With Boltzmann equation in PET-MAD, on a structure that the potential relaxed and DFT didn't, we obtain for WTe3O12 [P-1] (temperature: 300, grain: 20) a mean lattice thermal conductivity in grains of 20 nm at 300 K by the Boltzmann equation in a learned potential of 8.57 W/(m K).
Calculations on VTiCrS4 [Cm, No. 8] with HSE yield a calculated band gap of 1.31 eV.
With r2SCAN, from the optical spectrum, we obtain for Zn3Pd [I4/mmm, No. 139] a plasma energy of the free electrons of 7.18 eV.
With Meep, on r2SCAN+U with the gap of HSE06, we obtain for NbGaSr2O6 [I4/m, No. 87] a wire-grid extinction ratio at 193 nm of 42.7 dB and a wire-grid transmittance at 193 nm of 28 %.
With r²SCAN, we obtain for Rb2Mn3Te4 [Ibam] a free path beyond which half of the heat is carried at 300 K by the Boltzmann equation in r2SCAN of 11.7 nm and a share of the heat-carrying phonons' scattering that is by four-phonon collisions at 300 K by the Boltzmann equation in r2SCAN of 19.0 %.
With r2SCAN+rVV10, we obtain for Rh2NiSe4(20-1) [C2/m, No. 12] a surface energy of 0.64 J/m2.
Calculations on Ba3Se2S [P-3m1, No. 164] with HSE yield a calculated least direct gap of 3.07 eV.
Calculations on orthorhombic Ti2La2O7 [Cmc21, No. 36] with r2SCAN with the gap of HSE06, with independent particles yield a film's extinction coefficient k at 633 nm of 0.00 and a film's refractive index n at 633 nm of 2.23.
Calculations on cubic CdF2 with HSE yield a calculated least direct gap of 5.80 eV. In the lab, it shows a smallest direct gap of 8.4 eV.
With a calculation of effective masses (r2SCAN on HSE06's structure, without spin-orbit coupling), we obtain for Sr3P2O2S6 [C2/m, No. 12] a holes' distance to the next band at their edge of 1.09 eV.
Calculations on MgPdBi2 [P4/nmm] with r2SCAN+rVV10 yield a volume of 23.6 Å³/atom.
With r²SCAN, we obtain for PdTa [P4/nmm, No. 129] an energy of formation of -0.37 eV/atom.